Bi2Te2S (R-3m): theory against experiment

Density. Calculations give 7.94 g/cm³ with HSE06+D3 and 7.653 g/cm³ with PBE+D3(BJ). Measurements give 7.332 g/cm³ (tetradymite, natural mineral) and 7.4 g/cm³ (tetradymite, specific gravity of mineral).

Volume. Calculations give 30.44 Å³/atom with CHGNet 0.3.0+D3(BJ) (machine-learned potential), 30.46 Å³/atom with PBE+D3(BJ), 29.5 Å³/atom with HSE06+D3, 30.93 Å³/atom with MACE-MPA-0+D3(BJ) (machine-learned potential), 29.87 Å³/atom with DFT (LDA), 31.93 Å³/atom with r²SCAN+rVV10, 30.6 Å³/atom with PET-OMat-S+D3(BJ) (machine-learned potential), 28.82 Å³/atom with PBEsol+D3(BJ) and 28.76 Å³/atom with PET-OMAD-S+D3(BJ) (machine-learned potential). Measurements give 32.48 Å³/atom (diffraction) and 32.29 Å³/atom (diffraction).

Lattice constant a. Calculations give 4.247 Å with PBE+D3(BJ). Measurements give 4.238 Å (tetradymite).